Calculations on CdSiO3 (cadmium metasilicate) in R-3, #148 with AK13 yield a calculated direct gap Eg,dir of 3.669 eV. Experimentally, CdSiO3 (P21/c) has a band gap of 5.1 eV (powder, 10 K, synchrotron UV-VUV luminescence excitation edge).
With r2SCAN, we obtain for rock salt potassium fluoride a calculated direct gap Eg,dir of 6.911 eV. In the lab, it shows a band gap of 10.7 eV (rocksalt).
Calculations on AgBF4 (silver tetrafluoroborate) in Cmcm, #63 with DD-RSH-CAM yield a calculated direct gap Eg,dir of 9.963 eV.
Calculations on rock salt barium selenide in Fm-3m, #225 with LDA yield a calculated direct gap Eg,dir of 1.980 eV. When it is measured, the smallest direct gap is 3.66 eV (NaCl structure, 2 K, at X).
Calculations on AlB7N8 in P3m1, #156 (biaxial ε∥ = +1%, (0001) plane) with PBEsol yield a calculated direct gap Eg,dir of 4.443 eV.
Calculations on Rb2AgInF6 in Fm-3m with LDA yield a calculated direct gap Eg,dir of 1.318 eV.
Calculations on MgZn4SeTe4 in Imm2, #44 (-1.2% uniaxial strain parallel to [001]) with HSE06 yield a calculated direct gap Eg,dir of 2.289 eV.
With GW (G0W0 from r²SCAN), we obtain for Cu2CdGeTe4 in I-42m, #121 a calculated direct gap Eg,dir of 0.358 eV.
Calculations on fluorite-type barium bromide with HSE06 yield a calculated direct gap Eg,dir of 5.941 eV.
With HSE06, we obtain for 2H delafossite copper aluminum oxide (-1.5% uniaxial strain parallel to [1-100]) a calculated direct gap Eg,dir of 3.921 eV.
Calculations on orthorhombic tridymite (SiO2) in C2221 (+2% biaxial strain in the (100) plane) with TASK yield a calculated direct gap Eg,dir of 8.528 eV. In experiments on unstrained SiO2 (P42/mnm), the optical gap is 8.75 eV (single crystal, 290 K, optical absorption threshold).
With MS1, we obtain for 1T-HfS2 in P-3m1 (-0.75% uniaxial strain along [11-20]) a calculated direct gap Eg,dir of 2.154 eV.
With HSE06, we obtain for Li3AgCl4 in R3m, #160 a calculated direct gap Eg,dir of 4.217 eV.
Calculations on NaLi2BiBr6 in R-3, #148 (biaxial ε∥ = +1.5%, (0001) plane) with HSE06 yield a calculated direct gap Eg,dir of 4.285 eV.
Calculations on antiferrodistortive strontium titanate with PBEsol0 yield a calculated direct gap Eg,dir of 4.074 eV. When it is measured, the band gap is 3.2 eV (single crystal, 4.2 K, spectroscopic ellipsometry).
Calculations on Y2O2Te (yttrium oxytelluride) in I4/mmm, #139 (at a pressure of 2.5 GPa) with HSE06 yield a calculated direct gap Eg,dir of 3.131 eV.